First-principles data

DFT (PBEsol) run on γ′-AlNi₃ in Pm-3m, #221 finished: D(E) averaged from about 0.2 eV below to about 0.2 eV above EF = 0.904 states/eV per atom, electron spin polarization in an energy window around EF = -39.08 %, highest spin moment of any atom = 0.239 μB, Drude plasma energy ħω_p averaged over directions = 4.392 eV, (ρλ)_avg over directions = 9.495 10⁻¹⁶ Ω m² [experiment: ordered moment 0.075 μB (cubic Cu3Au type (L1_2), for Ni, magnetisation)]
HSE06@PBE run on Ge5 N8 Sn1 in R-3m, #166, -1.6% biaxial strain in the (11-20) plane finished: theoretical band gap = 2.73 eV
rev-vdW-DF2 run on W2MoSi6 in C2/m, -0.5% biaxial strain in the (010) plane finished: theoretical band gap = 0.00 eV
SevenNet-l3i5 (machine-learned potential) run on Ag3 In4 Sb1 in Pm, #6, +1.5% shear strain between [100] and [010] finished: strain energy per atom = 0.164 meV atom⁻¹, shear stress component = 0.141 GPa
PET-OMat-S (machine-learned potential) run on Al1 Ga1 O6 Sc2 in Cm, #8, -1.2% biaxial strain in the (010) plane finished: volume = 11.1 Å3/atom
hybrid DFT (HSE06) run on Ge3 Si1 in P-3m1, #164, +1.6% uniaxial strain along [0001], other dimensions held finished: theoretical band gap = 0.73 eV
DFT (PBEsol) run on O4 Ti1 W1 in Cmmm, #65, +1% biaxial strain in the (010) plane finished: density of states at the Fermi level = 0.654 states/eV per atom
DFT (PBEsol) run on F5 In1 O1 P1 in C2/m, #12 finished: mean P-site bond distance (CN = 6) = 1.661 Å
r2SCAN+rVV10 run on Cr2 I2 O1 Se1 in Pmm2, #25, on the lattice of Cr2OSI2 finished: ⟨dNN⟩ = 2.378 Å, mean Se-site bond distance (CN = 4) = 2.315 Å
DFT (PBEsol) run on Bi1 Fe1 Sb1 Te4, 2D slab finished: formation enthalpy = 0.03 eV/atom
DFT (PBEsol) run on Ge4 Ni1 Ru1 in R-3m, #166, +2% uniaxial strain along [11-20], other dimensions held finished: ⟨dNN⟩ = 2.479 Å, minimum distance from Ni to its nearest neighbors = 2.461 Å, longest Ni–neighbour distance in the first coordination sphere = 2.507 Å
MEAM (force field) run on Fe4Co3Ni in Cmmm, -1% biaxial strain in the (001) plane finished: strain energy per atom = 3.103 meV atom⁻¹, average in-plane stress (σxx + σyy)/2 (tensile > 0) = -4.374 GPa
DFT (r2SCAN) run on B2 VRu, -1% biaxial strain in the (001) plane finished: volume = 13.3 Å3/atom [experiment: unstrained VRu (Pm-3m): volume 13.37 Å³/atom (diffraction)]
MACE-MPA-0 (machine-learned potential) run on rock-salt CdS, +3% biaxial strain in the (001) plane (remark: without LO-TO splitting) finished: top zone-centre optical mode = 178 cm^-1 [experiment: CdS (F-43m): highest zone-centre phonon 246 cm⁻¹ (film, 4.1 nm, 100 K, in situ resonant Raman)]
DFT (r2SCAN) run on As3 B2 Ga1 in P3m1, #156, on the lattice of AlB2As3 finished: theoretical band gap = 0.37 eV
DFT (r2SCAN) run on Ca1 O6 Zn5 in P3m1, #156 finished: volume = 12.6 Å3/atom